| Crystal | Symmetry | System | expt. | Method | Remark | net magnetic moment μ [μB/atom] |
|---|---|---|---|---|---|---|
| TiCoCu$_{4}$ | F$\bar{4}$3m, No. 216 | - | - | MS1 | - | 0.19 |
| Fe$_{11}$Si$_{5}$ | Pm$\bar{3}$m, No. 221 | - | - | HISS | - | 1.85 |
| Sr$_{2}$UCu$_{2}$S$_{5}$ | C2/m, No. 12 | uniaxial strain ∥ [001]: +1% | - | DFT (PBEsol) | - | 0.20 |
| Hf$_{2}$FeCo$_{6}$ | C2/m, No. 12 | biaxially strained by +3% in the (010) plane, cell otherwise fixed | - | DFT (PBEsol) | - | 0.94 |
| Pt$_{4}$PdNi$_{7}$ | P$\bar{1}$, No. 2 | - | - | BEEF-vdW | - | 0.55 |
| Mn$_{3}$Si | Fm$\bar{3}$m, No. 225 | +0.5% (001) biaxial strain | - | MS-PBEl | - | 0.75 |
| ScTiMn4 | F-43m | spins parallel | - | DFT (r2SCAN) | - | 0.60 |
| Ca2MnO3 | Immm | - | - | PBEsol+SOC | - | 0.00 |
| FeTi$_{2}$S$_{4}$ | Fd$\bar{3}$m, No. 227 | under 2 GPa pressure | - | optB88-vdW | - | 0.00 |
| CrPt$_{5}$ | P4/mmm, No. 123 | - | - | DFT (r2SCAN) | - | 0.37 |
| RbIrPO$_{6}$ | P312, No. 149 | - | - | DFT (PBEsol) | - | 0.12 |
| ZrCo$_{5}$ | Cmmm, No. 65 | - | - | PBEsol+SOC | - | 0.89 |
| ordered PuSe$_{0.25}$S$_{0.75}$ | Pm$\bar{3}$m, No. 221 | +1.6% (001) biaxial strain | - | DFT-LDA | - | 2.72 |
| ordered Fe$_{2}$Ga$_{0.5}$Al$_{0.5}$N | P$\bar{6}$m2, No. 187 | - | - | optPBE-vdW | - | 0.09 |
| Co$_{3}$PtAl$_{2}$ | Cm, No. 8 | - | - | DFT (PBEsol) | - | 0.38 |
| Ti$_{5}$Rh$_{4}$Co | P4/mmm, No. 123 | - | - | DFT (PBEsol) | doubtful | 0.02 |
| VW3O8 | Immm | - | - | DFT (PBEsol) | - | 0.05 |
| Ti$_{2}$IrCo | R$\bar{3}$m, No. 166 | - | - | DFT (PBEsol) | - | 0.00 |
| UCuAs2 | P4/nmm | +0.5% biaxial strain in the (001) plane | unstrained UCuAs2 (P4/nmm): saturation moment per atom = 0.3175 μB (single crystal, magnetisation) | DFT (PBEsol) | - | 0.52 |
| hcp Co | P6$_{3}$/mmc, No. 194 | - | saturation moment per atom = 1.715 μB (hcp, 0 K) | rSCAN | - | 1.72 |
| CoPt5 | Cmmm | - | - | WC | - | 0.57 |
| Ir$_{2}$CoNiAl$_{4}$ | P4mm, No. 99 | - | - | DFT (r2SCAN) | - | 0.11 |
| LaCoGe | P4/nmm, No. 129 | - | - | PBEsol+SOC | - | 0.13 |
| rutile MoO$_{2}$ | P4$_{2}$/mnm, No. 136 | +0.75% (110) biaxial strain | - | DFT (r2SCAN) | - | 0.67 |
| PtCuF$_{6}$ | R$\bar{3}$, No. 148 | under 4 GPa pressure | - | vdW-DF-C09 | doubtful: the cells may be in different spin or electronic states, so their differences needn't come from the stated change | 0.12 |
| BaCuO$_{2}$ | P4/nmm, No. 129 | - | - | DFT-LDA | - | 0.00 |
| YCrGa5 | P4/mmm | spins alternating (001) planes | - | DFT (PBEsol) | - | 0.00 |
| NiOBr | Pmmn, No. 59 | - | - | hybrid DFT (HSE06) | - | 0.33 |
| CaCo$_{2}$AsP | I4mm, No. 107 | - | - | LDA+SOC | - | 0.21 |
| MnFe6Ge6 | Immm | - | - | DFT (PBEsol) | - | 0.95 |
| LuMn2Al5 | I4/mmm | - | - | DFT (r2SCAN) | - | 0.00 |
| Fe$_{7}$Ga | I4/mmm, No. 139 | - | - | hybrid DFT (HSE06) | - | 2.51 |